Calculated properties

GGA-PBEsol run on monoclinic CdV2O6 in C2/m finished: volume = 13.9 Å³/atom [experimental value: volume = 12.01 Å³/atom (diffraction)]
PET-OMat-S (machine-learned potential) run on tetragonal MgCdHgZnTe4 in I-4 finished: volume = 34.2 Å³/atom
MACE-MPA-0 (machine-learned potential) run on tetragonal GeCu2O4 in I-42m finished: volume = 12.5 Å³/atom
GGA-PBE run on Lu2SeS in P4/mmm finished: volume = 21.0 Å³/atom
GGA-PBE run on monoclinic Cr2MoWN4 in P2/m finished: volume = 9.2 Å³/atom
SevenNet-0 (machine-learned potential) run on β-HgS finished: volume = 27.1 Å³/atom [experimental value: volume = 25.05 Å³/atom (diffraction)]
MACE-MPA-0 (machine-learned potential) run on monoclinic PtPd3Ge2Si2 in Pm finished: volume = 15.7 Å³/atom
GGA-PBE run on tetragonal Sr2HfZrO6 in I4/m finished: volume = 14.1 Å³/atom
PET-MAD-S 1.6+D3(BJ) (machine-learned potential) run on rhombohedral CdSiN2 in R3m finished: volume = 12.0 Å³/atom
MACE-MPA-0 (machine-learned potential) run on tetragonal HfZrO4 in I-4m2 finished: volume = 14.6 Å³/atom
GGA-PBEsol run on InGa3AlPAs4 in Cm finished: volume = 23.2 Å³/atom
PET-OMat-S (machine-learned potential) run on orthorhombic CoNiGeSi in Pmm2 (remark: doubtful: it relaxed to a cell whose proportions differ from the given one's by over 8%) finished: volume = 12.3 Å³/atom
PET-OMAD-S (machine-learned potential) run on CuPt-ordered GaAlAs2 finished: volume = 22.8 Å³/atom
MACE-MPA-0 (machine-learned potential) run on α-PbO2-type TiO2 finished: volume = 10.6 Å³/atom [experimental value: TiO2 (P42/mnm): volume = 10.41 Å³/atom (diffraction)]
PET-OMat-S+D3(BJ) (machine-learned potential) run on trigonal GaInPSb in P3m1 finished: volume = 27.1 Å³/atom
SevenNet-0 (machine-learned potential) run on rhombohedral Na2TaNbO6 in R3 finished: volume = 12.4 Å³/atom
Stillinger-Weber (force field) run on tetragonal Zn6Te3S2Se in P-4m2 finished: volume = 24.7 Å³/atom
PET-MAD-S 1.6+D3(BJ) (machine-learned potential) run on zinc-blende AlAs in F-43m finished: volume = 22.6 Å³/atom [experimental value: volume = 22.67 Å³/atom (diffraction)]
r²SCAN run on tetragonal LaOBiTe2 in P4/nmm finished: volume = 29.6 Å³/atom
rev-vdW-DF2 run on orthorhombic Hf4ZrN5 in Immm finished: volume = 11.6 Å³/atom
GGA-PBE run on In3AlP4 in Pmm2 finished: volume = 24.9 Å³/atom
GGA-PBE run on FeSe in P63mc (remark: not the ground state) finished: volume = 22.0 Å³/atom [experimental value: FeSe (P4/nmm): volume = 19.68 Å³/atom (293 K, diffraction)]
PET-OMat-S (machine-learned potential) run on hexagonal Pt2Sn3 in P63/mmc finished: volume = 22.4 Å³/atom [experimental value: volume = 21.08 Å³/atom (diffraction)]
GGA-PBE run on RhGe in Pnma finished: volume = 15.5 Å³/atom [experimental value: volume = 15.01 Å³/atom (diffraction)]